r²SCAN predicts that PbSrTi2O6 (No. 121) (P = 4 GPa) has a computed band gap of 2.22 eV. Experiment gives Pb0.5Sr0.5TiO3 (alloy) an optical gap of 3.55 eV (film). HSE06 predicts that Y2NiZn (P4/mmm) has a formation energy of -0.37 eV/atom. HSE06+D3 predicts that C9H9NO2 (No. 2) ((001)-plane biaxial strain: +1.2%) has a volume of 9.1 Å³/atom. When unstrained C9H9NO2 (P-1) is measured, the volume is 9.22 Å³/atom (150 K, diffraction). vdW-DF2 gives Ta3W2Mo4 (No. 164) a computed band gap of 0.00 eV.